Simulation summary

a Pourbaix diagram (r²SCAN, with tabulated energies of ions and oxides) run on NdGeSi (space group Imma, orthorhombic), pH: 7 finished: driving force to decompose in water at pH 7 and 1.23 V = 7.43 eV per atom, share of its atoms other than O and H that dissolve or leave as gas at pH 7 and 1.23 V = 100 %, volume of the solids with oxygen that it turns into at pH 7 and 1.23 V, over its own = 0.0